We ran MACE-MPA-0 (machine-learned potential) on ZrGeO4 (zirconium germanate) (R-3m, rhombohedral) (remark: doubtful: it relaxed to a cell whose proportions differ from the given one's by over 8%; without LO-TO splitting) and found that its ω_max(Γ) is 557 cm-1. Measurements on ZrGeO4 (I41/a) find a highest zone-centre phonon of 802 cm⁻¹ (powder, Raman spectroscopy).